First-principles data

crystal	space group	system	expt.	method	remark	result
Ti₃Hf₃GeSi₂	No. 189	(101̄0) slab, 12.1 Å film	-	r²SCAN	-	electron work function 3.89 eV
L12 MnNi3	Pm-3m	As substituting for Ni, 1 in 24	-	PET-OMat-S (machine-learned potential)	-	substitution energy -0.41 eV
Sc2FeAg	P4/mmm	-	-	PET-OMat-S (machine-learned potential)	-	single-crystal elastic constant C44 38.02 GPa; Poisson's ratio (Voigt–Reuss–Hill average) 0.307; polycrystalline longitudinal sound velocity 4.633 km/s; polycrystalline transverse sound velocity 2.446 km/s; θD from the mean sound velocity 311.8 K
As5P3	P1	-	-	DFT-LDA	doubtful: it relaxed to a cell whose proportions differ from the given one's by over 8%	average volume per atom 19.8 Å^3/atom
Ga₆Te₃SeS₂	No. 8	two-dimensional crystal, 2 layers	-	HSE06+D3(BJ)	-	calculated band gap 2.18 eV
Cu4SnSb	F-43m	neutral Sb-on-Cu antisite, 24-atom cell, from the pure elements	-	r²SCAN	-	formation energy 1.33 eV
Mo₃Ta	No. 123	neutral molybdenum vacancy defect (Vac_Mo) (next to 4 Mo and 4 Ta), 32-atom cell	-	HSE	-	density of states N(E) averaged over approximately EF ± 0.4 eV 0.503 states/eV per atom
HgGeF₆	No. 148	zinc replacing mercury (Zn_Hg), 1 in 4	-	HISS	-	calculated largest energy gap near the Fermi level 6.189 eV; calculated E_LUMO − E_HOMO 6.189 eV
La₂OS₂	No. 72	neutral oxygen vacancy defect (Vac_O), 30-atom cell, from the pure elements	-	SCAN+rVV10	doubtful: it includes the strain energy of another functional's geometry	formation energy 5.77 eV
SnSSe	No. 186	two-dimensional crystal, 1 layer	SnSSe (alloy, P-3m1): band gap 1.59 eV (nanostructure, diffuse reflectance)	r2SCAN+D3(BJ)	-	calculated band gap 1.32 eV
ZnAu₂Hf	No. 225	-	-	PET-OMat-S (machine-learned potential)	-	heat of formation -0.46 eV per atom
SrBiO3	R-3	-	SrBiO3 (P21/c): volume 15.38 Å³/atom (diffraction)	r²SCAN	-	average volume per atom 15.7 Å^3/atom